compound, symmetry, case, functional, result, measured
rocksalt RbH, Fm-3m, -, HSE06@PBE, calculated bandgap 3.9 eV, "band gap = 4.91 eV (powder, optical transmission)"
MgZn2-type ZrOs2, -, -, PET-OMAD-S (machine-learned potential), mean atomic volume 16 A^3/atom, volume = 16.57 Å³/atom (diffraction)
cubic ZrPtGe (zirconium platinum germanide), F-43m, -, PBEsol, hole effective mass m_h* harmonically averaged over directions 0.394 mₑ; G_VRH 65.10 GPa; Young's modulus E in the Hill approximation 171.9 GPa; C11 224.9 GPa; C12 127.3 GPa, -
tetragonal Ag-Al compound AgAl3, I4/mmm, -, AM05, in-plane ρ_0 × λ (⊥ c) 6.451 10⁻¹⁶ Ω m²; ρ × λ parallel to the c axis 7.311 10⁻¹⁶ Ω m², -
α-Zr, P63/mmc, (0001)-plane biaxial strain: +1%, r2SCAN, intrinsic resistivity at 300 K 47 uOhm cm, "unstrained Zr (hcp, P63/mmc): resistivity = 40 μΩ cm (293 K)"
tetragonal InAl2PAs2, I-4m2, -, LDA, frequency of the lowest Γ-point optical mode (negative values denote imaginary frequencies) 64.66 cm^-1, -
hexagonal TiWTaC (titanium tungsten tantalum carbide), P-6m2, -, LAK, electronic density of states near the Fermi level (within about 0.2 eV) 0.739 states/eV per atom, -
tetragonal Ni-Ru-Al compound NiRuAl2, P4/mmm, -, PBEsol, C13 125.7 GPa; C33 335.3 GPa; C44 115.8 GPa; Poisson's ratio (Voigt–Reuss–Hill average) 0.262; longitudinal wave velocity of the polycrystalline aggregate 6.895 km/s; S-wave velocity of the polycrystalline material 3.918 km/s, -